AuGaPAs (P3m1, trigonal) was studied in PW91, where its density of states N(E) averaged over approximately EF ± 0.2 eV equals 0.555 states/eV per atom and its mean carrier speed at the Fermi energy equals 5.335 10⁵ m/s.
α-Ti (P6₃/mmc, hexagonal) was studied in PBE, where its density of states N(E) averaged over approximately EF ± 0.2 eV equals 1.037 states/eV per atom, its mean carrier speed at the Fermi energy equals 2.656 10⁵ m/s, its free-carrier plasma energy averaged over all directions equals 3.962 eV, its intraband plasma frequency ωp (E ∥ ab) equals 3.933 eV, its unscreened plasma frequency along c equals 4.019 eV and its direction-averaged ρλ equals 11.39 10⁻¹⁶ Ω m². Experiment gives it a plasma energy of 2.52 eV (Drude fit by eye to infrared optical constants).